DFT results

According to r2SCAN, TaNbAsP (space group Pc) ((010) biaxial strain, ε = +0.5%) has a volume per atom of 16.8 Å³ per atom.
At the r2SCAN level, TaAu (space group P4/mmm) (superlattice with 3/3 periodicity) shows a volume per atom of 17.6 Å³ per atom.
At the r2SCAN+D4 level, zincblende MgS shows a volume per atom of 22.5 Å³ per atom. In experiments on MgS (Fm-3m), the volume is 17.61 Å³/atom (diffraction).
According to r2SCAN+D3(BJ), ZrSe3 (space group P21/m) (-1% strain applied along the [010] axis) has a volume per atom of 23.8 Å³ per atom. When unstrained ZrSe3 (P21/m) is measured, the volume is 23.89 Å³/atom (diffraction).
At the r2SCAN+rVV10 level, Ta5W (space group P4/mmm) shows a volume per atom of 17.5 Å³ per atom.
According to r2SCAN, SiSn (space group Imm2) (pressure: 2 GPa) has a volume per atom of 27.7 Å³ per atom.
According to r2SCAN+D3(BJ)+SOC, NaLiRaSnSe4 (space group I-4) (+1.2% strain applied along the [001] axis) has a volume per atom of 29.0 Å³ per atom.
According to r2SCAN, In3AlAsP3 (space group Pmm2) has a volume per atom of 25.0 Å³ per atom.
According to LDA, TiSnO4 (space group I-4m2) (+4.5% biaxial strain in the (001) plane) has a volume per atom of 12.7 Å³ per atom.
At the HSE06+D3 level, bismuthinite (Bi2S3) (space group Pnma) shows a volume per atom of 25.1 Å³ per atom. Experimentally, it has a volume of 25.36 Å³/atom (diffraction).
According to PBEsol, Mg2PN3 (space group Cmc21) ((100) biaxial strain, ε = +2%) has a volume per atom of 11.1 Å³ per atom. Measurements on unstrained Mg2PN3 (Cmc21) find a volume of 10.87 Å³/atom (diffraction).
According to vdW-DF-cx, Mg3ZnO4 (space group P-6m2) has a volume per atom of 11.5 Å³ per atom.
At the HSE06 level, Ti3PtN (space group Pmmm) shows a volume per atom of 13.4 Å³ per atom.
At the HISS level, K2PbBi2 (space group Ibam) shows a volume per atom of 44.2 Å³ per atom.
At the PET-OMat-S (machine-learned potential) level, CaLaAgCu (space group F-43m) shows a volume per atom of 25.1 Å³ per atom.
According to PBEsol, MgTaPt6 (space group Cmmm) has a volume per atom of 15.3 Å³ per atom.
According to r2SCAN, Mg5S4Te (space group I-4m2) ((001) biaxial strain, ε = -2%) has a volume per atom of 24.3 Å³ per atom.
According to r2SCAN, CoAl4 (space group I4/mmm) has a volume per atom of 14.2 Å³ per atom.
According to HSE06, L12 Ag3Mg (space group Pm-3m) has a volume per atom of 17.9 Å³ per atom. Experimentally, it has a volume of 17.34 Å³/atom (diffraction).
At the CHGNet 0.3.0+D3(BJ) (machine-learned potential) level, NbN (space group I41md) ((001) biaxial strain, ε = -1.2%) shows a volume per atom of 10.8 Å³ per atom. Measurements on unstrained NbN (Fm-3m) find a volume of 10.52 Å³/atom (diffraction).
At the vdW-DF2 level, H4GeNCl3 (space group R3) (pressure: 1 GPa) shows a volume per atom of 17.5 Å³ per atom.
At the PBEsol level, Ba2Cu3Ag (space group Cm) shows a volume per atom of 24.8 Å³ per atom.
At the PBEsol level, Sr4Au4As3P (space group Imm2) shows a volume per atom of 24.9 Å³ per atom.
At the SOGGA level, BaCo2Ge2 (space group I4/mmm) shows a volume per atom of 18.5 Å³ per atom.